## RbCuZn₃S₄ (R3m, rhombohedral)
HSEsol results
computed band gap: 1.36 eV

## MnWN₂ (Pbcm, orthorhombic)
r2SCAN results
shear modulus: 129 GPa
Young's modulus: 333 GPa

## Hf3NiPd2Al3 (P-62m)
r2SCAN results
density: 9.82 g/cm³
cohesive energy: 5.48 eV/atom
states at Fermi level: 0.247 per eV per atom

## VPt₆Be (Fm3̄m, cubic)
r2SCAN results
magnetic moment: 0.09 μB per atom

## KBa₄PbGe₂ (I4/mcm, tetragonal)
r2SCAN results
largest atomic moment: 0.08 μB
magnetisation: 0.04 T
size of the spin polarisation at Fermi level: 91 %
lead of parallel spins over the best other order: 14 meV per magnetic atom

## Co₃Fe₆Ga₃O₁₆ (Pm, monoclinic)
r2SCAN+U results
density: 5.52 g/cm³
energy above competing phases: 14 meV/atom

## lanthanum antimonide (LaSb) (F4̄3m, cubic)
PBE results
density: 4.48 g/cm³
energy above competing phases: 542 meV/atom
cohesive energy: 4.20 eV/atom
experimental value: LaSb (Fm-3m): cohesive energy = 913 kJ/mol (heats of formation)

## NiCoOF₃ (Pmn2₁, orthorhombic)
r2SCAN+U results
computed band gap: 1.95 eV

## potassium azide (KN₃) (R3̄m, rhombohedral)
r2SCAN+rVV10 results
volume: 19.7 Å³ per atom
experimental value: KN3 (I4/mcm): volume = 16.62 Å³/atom (diffraction)

## cesium hexachlorotantalate(V) (CsTaCl₆) (P4/nmm, tetragonal)
r2SCAN+rVV10 results
volume: 31.6 Å³ per atom

## ilmenite magnesium metastannate
r2SCAN results
magnetic moment: 0.00 μB per atom

## CaN2 (I4/mmm)
r2SCAN results
density: 2.98 g/cm³